At the PET-OMat-S (machine-learned potential) level, CrTiCN in R3m (remark: not the ground state) shows a volume of 9.4 Å³/atom.

At the PBEsol level, ZnHgS2 in P4/mmm shows a bulk modulus of 90 GPa.

At the PBEsol level, AgW in Cmmm shows a volume of 16.0 Å³/atom.

At the PBEsol level, InNa5S4 in P21/m shows a hole mass (harmonic mean over directions) of 0.638 m_e.

According to PBE, AlIrCoTi in Pmmm (under biaxial strain of +2% in the (010) plane) has a lattice constant a of 3.365 Å, a lattice constant b of 3.960 Å, a lattice constant c of 4.158 Å, a density of 9.770 g/cm³, a mean distance to the nearest neighbour of 2.598 Å and a shortest distance from Al to its first shell of neighbours of 2.598 Å.

According to PBE0@PBE, Ga2BP3 in Imm2 (at 20 GPa) has a computed smallest direct gap of 2.316 eV.

According to PBE0, wurtzite InP in P63mc (+1.5% strain applied along the [0001] axis) has a computed band gap of 1.83 eV. Measurements on InP (P63mc) find a band gap of 1.42 eV (nanostructure, 300 K, photoluminescence).

At the PBE level, Mo in Im-3m shows a density of 10.05 g/cm³, a mean distance to the nearest neighbour of 2.741 Å, a lattice constant a of 3.165 Å and a mean distance from the Mo site to its 8 nearest neighbours of 2.741 Å. In experiments on it, the density is 10.2 g/cm³ (cubic) and a = 3.147 Å (bcc, high-purity compact metal).

At the PBE+D3(BJ) level, 1T-PtSe2 (+1% strain applied along the [0001] axis) (remark: without LO-TO splitting) shows a highest zone-center phonon frequency of 217 cm-1.

According to PBEsol, KLaSn2O6 in P4/mmm (+1% uniaxial strain along [001]) (remark: doubtful) has a hole mass (harmonic mean over directions) of 1.993 m_e.

According to LDA, TiMoCSn in Pmm2 (at 3 GPa) has a computed band gap of 0.00 eV.

At the GW (G0W0 from PBE) level, Ba2GaTaO6 in Fm-3m shows a computed smallest direct gap of 5.402 eV.

At the PET-OMat-S (machine-learned potential) level, In3GaAs3Bi in Amm2 shows a bulk modulus of 42 GPa.

According to PBE, Mn2Ni3Pd3N2 in P4mm (+1.6% axial strain along [001] at fixed cross-section) has a density of states within about 0.2 eV of the Fermi level of 0.664 states/eV per atom, a spin polarisation near the Fermi level of -42.92 %, a largest spin moment on one atom of 4.198 μB, an energy relative to the unstrained cell of 2.209 meV/atom and a uniaxial stress, positive in tension of 3.581 GPa.

According to PW91, Nb3Ti2CN4 in Immm has a computed band gap of 0.00 eV.

At the revPBE+D3(BJ) level, Ga2CaSi2O8 in P-3c1 shows a computed smallest direct gap of 4.032 eV.